trigonal ordered TiS$_{0.5}$SeTe$_{0.5}$ in P3m1, trigonal was studied in PBE+D3(BJ), where its volume per atom equals 22 Å3/atom.
Within vdW-DF-C09, orthorhombic Pd$_2$Cu in Cmcm, orthorhombic (8 GPa) is found to have a volume per atom of 13 Å3/atom.
Within PET-OMAD-S (machine-learned potential), orthorhombic nickel monogermanide is found to have a volume per atom of 13 Å3/atom. Experiment gives NiGe (Pnma) a volume of 13.40 Å³/atom (diffraction).
Within GGA-PBEsol, wurtzite indium(III) antimonide in P6$_3$mc, hexagonal (0.5 GPa) is found to have a volume per atom of 34 Å3/atom. Measurements on InSb (F-43m) at ambient pressure find a volume of 33.98 Å³/atom (diffraction).
Within SevenNet-l3i5 (machine-learned potential), orthorhombic iron monoantimonide in Cmcm, orthorhombic is found to have a volume per atom of 17 Å3/atom.
monoclinic Co$_5$Pd$_3$ in C2/m, monoclinic was studied in GGA-PBEsol, where its volume per atom equals 12 Å3/atom.
tetragonal MnCuCd$_2$ in P4/mmm, tetragonal (under biaxial strain of +1.2% in the (001) plane) was studied in MACE-MPA-0 (machine-learned potential), where its volume per atom equals 17 Å3/atom.
Within CHGNet 0.3.0 (machine-learned potential), monoclinic ordered Zr$_{0.25}$Ti$_{0.75}$O$_2$ in Cm, monoclinic (10 GPa) is found to have a volume per atom of 12 Å3/atom.
Sc2Zn2CP2 in P-6m2 (-3.6% biaxial strain in the (0001) plane) was studied in GGA-PBE, where its volume per atom equals 16 Å3/atom.
tetragonal Zr$_3$GeO$_8$ in I$\bar{4}$2m, tetragonal was studied in GGA-PBEsol, where its volume per atom equals 11 Å3/atom. When it is measured, the volume is 10.91 Å³/atom (diffraction).
Within GGA-PBE, orthorhombic WGeSi in Amm2, orthorhombic (under uniaxial strain of +1% in the [010] direction) is found to have a volume per atom of 15 Å3/atom.
Within GGA-PBE, rhombohedral ordered Si$_{0.5}$Sn$_{0.5}$ in R$\bar{3}$m, rhombohedral (under biaxial strain of +1% in the (11$\bar{2}$0) plane) is found to have a volume per atom of 29 Å3/atom.